Calculated properties

L12 TiCo<sub>3</sub> (#221), +0.8% uniaxial strain along [111] / EAM (force field) / average volume per atom 12.7 Å³/atom [experiment: unstrained TiCo3 (Pm-3m): volume 11.80 Å³/atom (diffraction)]
hexagonal TaNbC<sub>2</sub> (#187) / PBEsol / average volume per atom 11.0 Å³/atom
hexagonal CaCdOS (#186), +1% uniaxial strain along [0001] / r2SCAN / average volume per atom 19.8 Å³/atom
tetragonal Sr<sub>3</sub>SnHf<sub>2</sub>O<sub>9</sub> (#123), at 1.5 GPa / PET-MAD-S 1.6 (machine-learned potential) / average volume per atom 13.6 Å³/atom
orthorhombic CdGeMg<sub>2</sub>O<sub>4</sub> (#25) / r2SCAN+rVV10 / average volume per atom 13.3 Å³/atom
trigonal Ga<sub>2</sub>Al<sub>4</sub>P<sub>5</sub>As (#156), -4.5% biaxial strain in the (0001) plane / PBEsol / average volume per atom 19.4 Å³/atom
ZrTeFI (R3m) / r2SCAN+rVV10+SOC / average volume per atom 25.2 Å³/atom
LaAlP2O6 (R-3m), at 5 GPa / PBEsol / average volume per atom 11.0 Å³/atom
orthorhombic inverse perovskite Ca<sub>3</sub>SiO (#62), at 4.5 GPa / SOGGA / average volume per atom 19.0 Å³/atom [experiment: Ca3SiO (Pnma) at ambient pressure: volume 20.98 Å³/atom (diffraction)]
MgTaPd6 (P4/mmm) / HISS / average volume per atom 15.2 Å³/atom
BaFe2Ga5 (Immm) / r2SCAN / average volume per atom 19.1 Å³/atom
PbTe (P63/mmc) / r2SCAN / average volume per atom 35.4 Å³/atom [experiment: PbTe (Fm-3m): volume 33.90 Å³/atom (diffraction)]
monoclinic Sr<sub>2</sub>CaBr<sub>6</sub> (#12) / HSE06+D3 / average volume per atom 34.6 Å³/atom
CaSe2 (Pnnm) / SCAN+rVV10 / average volume per atom 28.7 Å³/atom
orthorhombic Zn<sub>4</sub>SSe<sub>3</sub> (#38), -0.5% uniaxial strain along [010] / Stillinger-Weber (force field) / average volume per atom 22.0 Å³/atom
triclinic C<sub>10</sub>H<sub>10</sub>O<sub>4</sub>Te<sub>2</sub> (#2) / rVV10 / average volume per atom 11.3 Å³/atom